Simulation summary

We ran CAM-B3LYP on MgCu2SiS4 (space group Pmn21) (+1.5% biaxial strain in the (100) plane, other dimensions held) and found that its theoretical band gap is 5.93 eV. In the lab, unstrained MgCu2SiS4 (Pmn21) shows a band gap of 3.2 eV (powder, UV/Vis/NIR diffuse reflectance). When ZnTiBr6 (space group Fm-3m) is calculated with DFT-PBEsol, the density is 3.781 g/cm³, the mean distance to the nearest neighbour is 2.504 Å, the lattice constant a is 10.13 Å and the mean distance from the Br site to its 2 nearest neighbours is 2.534 Å.